Computed values

r²SCAN+SOC run on L12 Pb3La (Pm-3m), +2% biaxial strain parallel to (001), zero out-of-plane strain (remark: doubtful) finished: mean Fermi velocity ⟨vF⟩ = 4.215 10⁵ m/s
PET-MAD-S 1.6+D3(BJ) (machine-learned potential) run on Se (P3121), -2% biaxial strain in the (0001) plane (remark: doubtful: it relaxed to a cell whose proportions differ from the given one's by over 8%) finished: strain energy per atom = 1.248 meV atom⁻¹, mean in-plane normal stress in the tension-positive convention = -0.380 GPa
EAM (force field) run on CuMg (Pm-3m), +1.5% shear strain between [001] and [110] finished: minimum optical phonon frequency ω_min at the Γ point (imaginary modes negative) = 251.7 1/cm
DFT (LDA) run on Ga4P3N (P-43m) finished: heat of formation = -0.37 eV/atom
r²SCAN+rVV10 run on LiNbO3-type MgSiO3 (remark: without LO-TO splitting) finished: highest phonon wavenumber at q = 0 (without LO–TO splitting) = 864 1/cm [experiment: MgSiO3 (R-3): highest zone-centre phonon = 802 cm⁻¹ (powder, 293 K, Raman spectroscopy)]
rigid-ion Morse (force field) run on ZrBaO3 (I4/mcm), under uniaxial strain of -0.5% in the [001] direction (remark: doubtful) finished: atomic volume = 14.7 Å³/atom [experiment: unstrained ZrBaO3 (Pm-3m): volume = 14.73 Å³/atom (diffraction)]
DFT (r2SCAN) run on ZnHgCd2S4 (P3m1) finished: atomic volume = 24.1 Å³/atom
MACE-MPA-0 (machine-learned potential) run on NiLiCaP2 (I-4m2) finished: minimum optical phonon frequency ω_min at the Γ point (imaginary modes negative) = 128.8 1/cm
PET-OMAD-S (machine-learned potential) run on AlSc5N6 (C2/m), under biaxial strain of +1.6% in the (001) plane finished: atomic volume = 10.9 Å³/atom
DFT (PBE) run on TiSi (Cmmm), under uniaxial strain of -1.6% in the [001] direction (remark: without LO-TO splitting) finished: highest phonon wavenumber at q = 0 (without LO–TO splitting) = 363 1/cm
DFT (PBE) run on Ta3Zr2HfN6 (Pmm2) finished: atomic volume = 11.4 Å³/atom
SCAN run on IrCo2NiSi8 (R3m) (remark: doubtful: it includes the strain energy of another functional's geometry) finished: heat of formation = -0.45 eV/atom
DFT (PBE) run on WNiSi (Amm2) finished: a-axis length = 7.670 Å, b-axis lattice constant = 4.846 Å, lattice parameter c = 8.096 Å, density ρ = 11.95 g/cm^3, average nearest-neighbor distance = 2.431 Å, smallest first-neighbour distance of tungsten = 2.690 Å
MACE-MPA-0+D3(BJ) (machine-learned potential) run on wurtzite CuI (P6_3mc) finished: heat of formation = -0.31 eV/atom [experiment: CuI (marshite, F-43m): formation enthalpy = -67.8 kJ/mol (298 K)]
DFT (PBEsol) run on IrPt (P-3m1) finished: electronic density of states near the Fermi level (within about 0.2 eV) = 1.295 states/eV per atom, mean Fermi velocity ⟨vF⟩ = 4.030 10⁵ m/s, Drude plasma energy ħω_p averaged over directions = 7.225 eV, unscreened plasma energy in the basal plane = 7.545 eV, unscreened plasma frequency along c = 6.537 eV, ρ0λ averaged over transport directions = 5.198 10⁻¹⁶ Ω m²
rev-vdW-DF2 run on BePbSSe (P3m1) finished: computed smallest direct gap = 0.696 eV
PET-OMAD-S (machine-learned potential) run on Mo, under uniaxial strain of -1.2% in the [111] direction finished: atomic volume = 15.3 Å³/atom [experiment: unstrained Mo (Im-3m): volume = 15.58 Å³/atom (diffraction)]
DFT (PBEsol) run on Al4PAs2Sb (P3m1), on the lattice of Ga4PAs2Sb finished: average nearest-neighbor distance = 2.446 Å, average Al-site bond length (4 nearest neighbors) = 2.481 Å
CHGNet 0.3.0 (machine-learned potential) run on rock-salt NaBr, -3.6% biaxial strain parallel to (001), zero out-of-plane strain finished: strain energy per atom = 10.48 meV atom⁻¹, mean in-plane normal stress in the tension-positive convention = -1.676 GPa
rev-vdW-DF2 run on GaP (Fmm2) finished: density ρ = 3.496 g/cm^3, average nearest-neighbor distance = 2.259 Å, a-axis length = 3.967 Å, b-axis lattice constant = 7.195 Å, lattice parameter c = 6.703 Å, average Ga-site bond length (3 nearest neighbors) = 2.263 Å [experiment: GaP (zinc blende, F-43m): density = 4.138 g/cm³]
MACE-MPA-0 (machine-learned potential) run on Co4WNb (F-43m), under uniaxial strain of +3% in the [001] direction finished: strain energy per atom = 7.016 meV atom⁻¹, uniaxial stress (+ tensile, − compressive) = 5.968 GPa
MACE-MPA-0 (machine-learned potential) run on GaInNSb (R3m), under biaxial strain of +2% in the (0001) plane finished: atomic volume = 22.8 Å³/atom
rev-vdW-DF2 run on VCrTe4 (P2/m) finished: a-axis length = 6.198 Å, b-axis lattice constant = 3.721 Å, lattice parameter c = 6.565 Å, density ρ = 6.728 g/cm^3, average nearest-neighbor distance = 2.691 Å, β (conventional cell) = 90.35 degrees
DFT (PBEsol) run on FeB-type TiB, under biaxial strain of +2% in the (001) plane finished: atomic volume = 10.7 Å³/atom [experiment: unstrained TiB (Pnma): volume = 10.67 Å³/atom (diffraction)]